r2SCAN meta-GGA predicts that fluorite-type TiH2 has a volume of 7.1 Å³ per atom. Experiment gives TiH2 (Fm-3m) a volume of 7.42 Å³/atom (diffraction).
r2SCAN meta-GGA gives Ra2ThSbO6 (R-3) a volume of 17.4 Å³ per atom.
r2SCAN meta-GGA predicts that tetragonal Cs2Ba(O2)2 (I-42d) has a volume of 23.7 Å³ per atom.
r2SCAN meta-GGA gives orthorhombic NaAsF4 (P2_12_12) a volume of 15.0 Å³ per atom.
r2SCAN+U predicts that LiAlVF6 (P-31c) has a volume of 10.3 Å³ per atom.
r2SCAN+rVV10 gives rhombohedral PbAl2GeO6 (R-3) a volume of 11.9 Å³ per atom.
r2SCAN meta-GGA predicts that rhombohedral Rb3Sb3As4 (R3) has a volume of 49.6 Å³ per atom.
r2SCAN meta-GGA predicts that orthorhombic LaAuO3 (Ama2) has a volume of 15.2 Å³ per atom. In experiments on LaAuO3 (Pbcm), the volume is 15.02 Å³/atom (diffraction).